Compound & Space group & Method & Result & experimental value \\
\hline
Cd$_{3}$SeS$_{2}$ & No. 36 & HSE06 & theoretical least direct gap 2.00 eV & - \\
InCd$_{2}$CuS$_{4}$ & No. 121 & HSE06 & theoretical least direct gap 1.51 eV; density 4.70 g/cm³; energy above competing phases 10 meV/atom & - \\
Rb$_{2}$Te$_{3}$ & No. 62 & HSEsol & theoretical least direct gap 1.56 eV; theoretical band gap with spin-orbit coupling 1.30 eV; density 4.65 g/cm³; energy above competing phases -28 meV/atom & - \\
Na2S & Pnma & HSE06 & theoretical least direct gap 3.14 eV & - \\
Al$_{4}$SrO$_{7}$ & No. 15 & HSE06 & theoretical least direct gap 5.55 eV; theoretical band gap with spin-orbit coupling 5.55 eV; density 3.25 g/cm³; energy above competing phases 1 meV/atom & Al4SrO7 (C2/c): optical gap 5.11 eV (powder, doped with 15% Dy3+, combustion synthesis, UV absorption); Al4SrO7 (β, orthorhombic, Cmme): density 4.84 g/cm³ (single crystal, X-ray density, phase prepared at high pressure) \\
Gd$_{2}$AsO$_{5}$ & No. 2 & HSE06 & theoretical least direct gap 4.18 eV & - \\
metacinnabar (HgS) & - & HSE06 & theoretical least direct gap 0.36 eV; density 7.43 g/cm³ & density 7.73 g/cm³ (cubic, black, 293 K); HgS (F-43m): optical gap 0.54 eV (film, absorption edge from transmission and reflection) \\
SnSb2Te4 & R-3m & HSE06+D3 & theoretical least direct gap 0.22 eV; density 6.81 g/cm³; energy above competing phases 0 meV/atom & density 6.493 g/cm³ (trigonal, calculated from lattice parameters) \\
ZrGe$_{2}$O$_{6}$ & No. 162 & HSE06 & theoretical least direct gap 5.54 eV; theoretical band gap with spin-orbit coupling 5.36 eV; density 5.90 g/cm³; energy above competing phases 30 meV/atom & - \\
BaSrTa2O7 & Immm & HSE06 & theoretical least direct gap 4.21 eV & - \\
InAgTeSe & No. 24 & r2SCAN+rVV10 & theoretical least direct gap 0.46 eV & - \\
CsSbS$_{2}$ & No. 14 & HSE06 & theoretical least direct gap 2.79 eV; theoretical band gap with spin-orbit coupling 2.60 eV & - \\